ZrTa$_{2}$Ga$_{9}$(1 0 0) surface (space group C2/m), 13.8 Å film
functional: DFT (PBEsol)
mean NN distance: 2.644 Å
distance between the top and bottom atomic planes of the slab: 12.09 Å
shortest nearest-neighbor distance: 2.521 Å

pyrite-type ZnSe$_{2}$(1 1 0) surface, 9.0 Å film
functional: HSE06@PBE
conduction band minimum below the vacuum level: 4.1 eV

Pb$_{3}$Se$_{2}$Te(0 1 0) surface (space group C2/c), 13.2 Å film
functional: DFT (PBEsol)
ionisation energy: 4.7 eV

Na$_{2}$Ga$_{2}$Se$_{3}$ (space group C2/m), substitutional sulfur impurity at the selenium site (S$_{Se}$) (site 1 of 2), 1 in 12
functional: DFT (PBE)
lattice parameter a: 6.928 Å
b-axis length: 12.03 Å
lattice parameter c: 8.703 Å
average distance from the impurity site to the 2 nearest atoms: 2.385 Å
atomic volume change ΔΩ/Ω$_{0}$: -1.014 %

SrZnNF (space group P4/nmm), (100) surface, 5.5 Å film
functional: DFT (PBEsol)
conduction band minimum below the vacuum level: 2.8 eV

NaCl-type CdS, neutral native sulfur interstitial (S$_{i}$), 32-atom cell, S-rich
functional: r2SCAN meta-GGA
formation energy: 1.6 eV

Hf2ZrC2N (space group P2/m)
functional: PET-OMat-S (machine-learned potential)
E$_{form}$: -1.3 eV atom⁻¹

LiInSe$_{2}$(0 1 0) surface (space group Pna2$_{1}$), 8.6 Å film
functional: DFT (PBE)
ionisation energy: 6.0 eV

K, (111)-oriented film, about 12 Å thick, with Cs for the outermost K
functional: r²SCAN+D3(BJ)
vacuum work function: 1.7 eV

HgZn$_{3}$S$_{4}$(0 1 0) surface (space group Cm), 5.8 Å film
functional: LAK
remark: doubtful: it includes the strain energy of another functional's geometry
γ$_{surf}$: 0.4 J/m^2

LiMnAs (space group P4/nmm), substitutional tin impurity at the arsenic site (Sn$_{As}$), 12.5% Sn
functional: DFT (PBEsol)
remark: not the ground state
lattice parameter a: 3.900 Å
lattice parameter c: 6.182 Å
average distance from the impurity site to the 8 nearest atoms: 2.648 Å
atomic volume change ΔΩ/Ω$_{0}$: 4.766 %

Zn$_{2}$TeSe (space group P-4m2)
functional: DFT (PBEsol)
lattice parameter a: 4.147 Å
lattice parameter c: 5.830 Å

Ge$_{2}$MnTe$_{4}$ (space group R3m)
functional: rev-vdW-DF2
magnetization M: 0.5 μB per atom

diamond-cubic Ge(0 0 1) surface (space group Fd-3m), 8.5 Å film, hydrogen-capped
functional: PBE+D3(BJ)
ionisation energy: 4.8 eV

TiNbO$_{4}$ (space group Cmmm)
functional: vdW-DF-C09
mean atomic volume: 11 Å^3/atom

SnSi$_{7}$C$_{8}$ (space group Pm), neutral hydrogen in an interstitial position (H$_{i}$), 32-atom cell, from the pure elements
functional: PBE+D3
remark: doubtful: it includes the strain energy of another functional's geometry
formation energy: 2.6 eV

zinc-blende BP (space group F-43m), (110) surface, 11.2 Å film
functional: r²SCAN+D3(BJ)
calculated lowest direct bandgap: 1.379 eV
measured: BP (F-43m): smallest direct gap = 4.25 eV (film, photo- and electroreflectance)

NbMn2Al (space group Fm-3m), (110) surface, 6.4 Å film
functional: DFT (PBE)
mean NN distance: 2.578 Å
distance between the top and bottom atomic planes of the slab: 4.369 Å
shortest nearest-neighbor distance: 2.569 Å

HfSi2N4 (space group Pm), neutral N vacancy (site 2 of 8), 28-atom cell, from the pure elements
functional: rSCAN
remark: doubtful: it includes the strain energy of another functional's geometry
formation energy: 3.7 eV

Ge$_{3}$Si$_{3}$N$_{8}$ (space group Imm2)
functional: PBEsol0
calculated max. energy gap near E$_{F}$: 4.120 eV
calculated highest occupied to lowest unoccupied eigenvalue gap: 4.120 eV

ScAl3N4 (space group P3m1)
functional: HSE03
calculated max. energy gap near E$_{F}$: 4.116 eV
calculated highest occupied to lowest unoccupied eigenvalue gap: 4.116 eV

Pt3Ni4 (space group C2/m)
functional: PET-OMat-S (machine-learned potential)
arithmetic mean of the Voigt and Reuss shear moduli: 77.96 GPa
Hill Young's modulus E$_{H}$: 208.5 GPa
ν (Hill average): 0.337
speed of sound (longitudinal, polycrystalline): 4.620 km s⁻¹
polycrystalline transverse sound velocity: 2.290 km s⁻¹
Debye characteristic temperature from elastic data: 324.7 K

VMoCo$_{2}$Si$_{2}$ (space group Pmn2$_{1}$)
functional: DFT-LDA
density of states within about 0.4 eV of the Fermi energy: 0.745 states/eV per atom

wurtzite SiC(10-10) surface, 8.0 Å film, hydrogen-capped
functional: HSE06@PBE
ionisation energy: 5.6 eV